{"formula": "intermetallic Ni2AuCuSn4", "sg": "P-3m1", "xc": "DFT-r2SCAN", "lattice constant a [Å]": 4.063, "lattice constant c [Å]": 10.41, "density [g/cm³]": 9.514, "mean distance to the nearest neighbour [Å]": 2.586}
{"formula": "Mg3SnSSe3", "sg": "Cm", "xc": "MACE-MPA-0 (machine-learned potential)", "bulk modulus [GPa]": 55}
{"formula": "Ge4Si7C", "sg": "P3m1", "case": "(0001) biaxial strain, ε = +1.5%", "xc": "DFT-r2SCAN", "volume [Å³ per atom]": 19.8}
{"formula": "Hg2MgSeTe2", "sg": "P3m1", "xc": "DFT-HSE06", "calculated smallest direct gap [eV]": 0.587}
{"formula": "Mg2Cu3ZnO6 (magnesium copper zinc oxide)", "sg": "Pm", "xc": "rev-vdW-DF2", "formation energy [eV per atom]": -1.55}
{"formula": "TiCoGe (titanium cobalt germanide)", "sg": "P-62m", "case": "under 10 GPa pressure", "xc": "DFT-r2SCAN", "density of states within about 0.2 eV of the Fermi level [states/eV per atom]": 0.573, "spin polarisation near the Fermi level [%]": 17.59, "largest spin moment on one atom [μB]": 0.519}
{"formula": "Hg2SeTe", "sg": "I212121", "xc": "Stillinger-Weber (force field)", "energy relative to the I-42m order [meV/atom]": -1.173}
{"formula": "TaNa3Se3Te", "sg": "Cmc21", "xc": "DFT (LDA)", "electron effective mass [electron masses]": 0.98}
{"formula": "cadmium metavanadate (CdV2O6)", "sg": "P-31m", "xc": "DFT-PBEsol", "remark": "doubtful", "electron effective mass [electron masses]": 5.01}
{"formula": "V3CuN (vanadium copper nitride)", "sg": "Pm-3m", "case": "using the Co3CuN cell parameters", "xc": "DFT (LDA)", "Poisson's ratio (Hill average)": 0.339, "longitudinal speed of sound in a polycrystal [km/s]": 9.291, "transverse speed of sound in a polycrystal [km/s]": 4.585, "elastic Debye temperature [K]": 722.8}
{"formula": "thortveitite-type manganese(II) pyrovanadate", "case": "(001) biaxial strain, ε = -1.6%", "xc": "DFT-HSE06", "largest spin moment on one atom [μB]": 4.362, "energy relative to the unstrained cell [meV/atom]": 2.141, "mean in-plane stress, positive in tension [GPa]": -1.646, "experiment": "unstrained Mn2V2O7 (alpha, triclinic, P-1): ordered moment = 5.19 μB (single crystal, for Mn, 4 K, single-crystal neutron diffraction refinement)"}
{"formula": "RbSeO4F", "sg": "P-1", "xc": "M08-SO", "calculated smallest direct gap [eV]": 9.060}
{"formula": "ruthenium monosilicide (RuSi)", "sg": "P63/mmc", "xc": "rSCAN", "density of states within about 0.2 eV of the Fermi level [states/eV per atom]": 0.491}
{"formula": "La2YAu3O6", "sg": "C2/m", "xc": "mBJ", "calculated band gap [eV]": 3.37}
{"formula": "GaCoF6", "sg": "R-3", "xc": "DFT-HSE06", "magnetic moment [μB per atom]": 0.50}
{"formula": "Zr6GaSi (zirconium gallium silicide)", "sg": "P-6m2", "xc": "SCAN", "density of states within about 0.2 eV of the Fermi level [states/eV per atom]": 0.580}